CdYb2S4 thiospinel | PBE0 | theoretical least direct gap: 2.81 eV; vs experiment: band gap = 2.4 eV (powder, 300 K, optical)
molybdenum iodide MoI2 (Cmce) | HSE06+D3 | theoretical band gap: 2.5 eV
Be4Si2O7(OH)2 (Cmc21) | PBE+D3 | elastic constant C33: 225 GPa | elastic constant C44: 90.8 GPa | elastic constant C66: 61.7 GPa
AlCaLiF6 (LiCAF) | rev-vdW-DF2 | elastic constant C33: 106 GPa | elastic constant C44: 51.2 GPa | elastic constant C66: 38.4 GPa
Ag2KSbS3 (P-1) | GGA-PBE | lattice constant a: 6.879 Å | lattice constant b: 9.542 Å | lattice constant c: 11.097 Å | cell angle α: 91.39 degrees | cell angle β: 92.36 degrees | cell angle γ: 89.98 degrees
spinel Mn2ZnO4 | r2SCAN+D4 | lattice constant a: 5.705 Å | lattice constant c: 9.436 Å; vs experiment: a = 8.087 Å (spinel, face-centred spinel cell)
YCd4O(BO3)3 (Cm) | r2SCANh | volume: 12 Å³ per atom; vs experiment: volume = 11.94 Å³/atom (293 K, diffraction)
filled skutterudite Os4CeP12 | vdW-DF2 | volume: 17 Å³ per atom
EuKSiS4 (P2_1) | PBE0 | theoretical least direct gap: 1.89 eV; vs experiment: band gap = 1.72 eV
YAu3 (Pmmn) | MS2 | formation energy: -0.7 eV per atom
sodium tungsten oxide Na2W2O7 (Cmce) | PBE+U (remark: of the electrons alone, at long wavelengths) | refractive index: 1.77 | birefringence: 0.189
Magnéli phase V5O9 | BEEF-vdW | lattice constant a: 5.537 Å | lattice constant b: 7.072 Å | lattice constant c: 8.446 Å | cell angle α: 69.37 degrees | cell angle β: 75.15 degrees | cell angle γ: 70.81 degrees; vs experiment: a = 5.467, b = 7.007 Å (X-ray diffraction, on the paper's own axes)